Simulation summary

According to r²SCANh, YSc$_2$N$_3$ in P-3m1, No. 164 has a calculated energy band gap of 0.91 eV.
According to hybrid DFT (HSE06), Cs$_2$GeTe$_3$O$_{12}$ in R-3m, No. 166 has a calculated energy band gap of 2.36 eV.
According to an optimally tuned hybrid with spin-orbit coupling, Cu2HgSiS4 in Pmn21 has a calculated energy band gap of 1.86 eV.
At the hybrid DFT (HSE06) level, Zn$_4$Se$_3$S in P-43m, No. 215 shows a calculated energy band gap of 2.51 eV.
At the r²SCAN+D4 level, H2I2Th in R-3m shows a calculated energy band gap of 2.71 eV.
At the r²SCAN+U level, YFeO$_3$ in R-3c, No. 167 shows a calculated energy band gap of 2.74 eV. In the lab, YFeO3 (Pnma) shows a band gap of 2.58 eV (indirect, n-type).
At the hybrid DFT (HSE06) level, ZrSn$_2$O$_6$ in P-31m, No. 162 shows a calculated energy band gap of 5.02 eV.
At the hybrid DFT (HSE06) level, Cd$_2$Ga$_2$O$_5$ in R3m, No. 160 shows a calculated energy band gap of 1.42 eV.
At the G0W0 with spin-orbit coupling level, CsI2F in P4/mmm shows a calculated energy band gap of 3.09 eV.
At the PBE0 level, ScGaO$_3$ in P-3c1, No. 165 shows a calculated energy band gap of 5.54 eV.
According to DFT (r2SCAN), ScNiIrSi3 in I4/mmm has a calculated energy band gap of 0.00 eV.
At the r²SCAN+rVV10 level, Sr$_2$Cu$_2$ZnO$_2$S$_2$ in I4/mmm, No. 139 shows a calculated energy band gap of 1.26 eV. As measured, Sr2Cu2ZnO2S2 (I4/mmm) has a band gap of 2.7 eV.
At the hybrid DFT (HSE06) level, NaGaO2 in Pna21 shows a calculated energy band gap of 4.69 eV.
According to DFT (r2SCAN), Zr3VFe8 in R3m has a calculated energy band gap of 0.00 eV.
At the DD-RSH-CAM with spin-orbit coupling level, stibnite Sb$_2$S$_3$ shows a calculated energy band gap of 1.74 eV. As measured, Sb2S3 (Pnma) has a band gap of 1.72 eV (orthorhombic, 298 K, direct).
According to hybrid DFT (HSE06), Rb$_2$CdGeTe$_4$ in I-42m, No. 121 has a calculated energy band gap of 1.41 eV.
At the G0W0 with spin-orbit coupling level, orthorhombic perovskite CaHfO$_3$ shows a calculated energy band gap of 6.82 eV.
According to r²SCANh, SbAsSe3 in P21/c has a calculated energy band gap of 2.21 eV.
According to DFT (r2SCAN), BaPdBi in P-6m2 has a calculated energy band gap of 0.00 eV.
At the hybrid DFT (HSE06) level, Tm$_2$CO in C2/c, No. 15 (remark: 4f levels left out) shows a calculated energy band gap of 0.13 eV.
According to hybrid DFT (HSE06), YSb$_3$Se$_6$ in P2$_1$/m, No. 11 has a calculated energy band gap of 1.28 eV.
According to DD-r²SCANH with spin-orbit coupling, calcium-ferrite-type CaGa2O4 in Pnma has a calculated energy band gap of 6.27 eV.
According to rev-vdW-DF2, BiSb$_2$S$_3$ in P-3m1, No. 164 has a calculated energy band gap of 0.00 eV.
According to DFT (r2SCAN), TaNiP$_2$ in Pnma, No. 62 has a calculated energy band gap of 0.00 eV.
According to hybrid DFT (HSE06), luzonite-type InGa$_3$P$_4$ has a calculated energy band gap of 2.04 eV.
According to r²SCANh, orthorhombic CaZrO$_3$ has a calculated energy band gap of 5.47 eV.
At the an optimally tuned hybrid with spin-orbit coupling level, AgMgGaSe$_3$ in Cc, No. 9 shows a calculated energy band gap of 2.40 eV.
At the r²SCAN+rVV10 level, NiGaSn in F-43m, No. 216 shows a calculated energy band gap of 0.00 eV.
At the DFT (r2SCAN) level, Pd$_5$Se in C2/m, No. 12 shows a calculated energy band gap of 0.00 eV.
At the hybrid DFT (HSE06) level, Bi4MgTe7 in P-3m1 shows a calculated energy band gap of 1.21 eV.
According to hybrid DFT (HSE06), perfluoropentacene (C$_{22}$F$_{14}$) in P2$_1$/c, No. 14 has a calculated energy band gap of 0.84 eV. Measurements on C22F14 (P21/c) find an optical gap of 1.78 eV (film, spectroscopic ellipsometry).
At the hybrid DFT (HSE06) level, Sn$_2$Sb$_2$Te$_5$ in P-3m1, No. 164 shows a calculated energy band gap of 0.44 eV.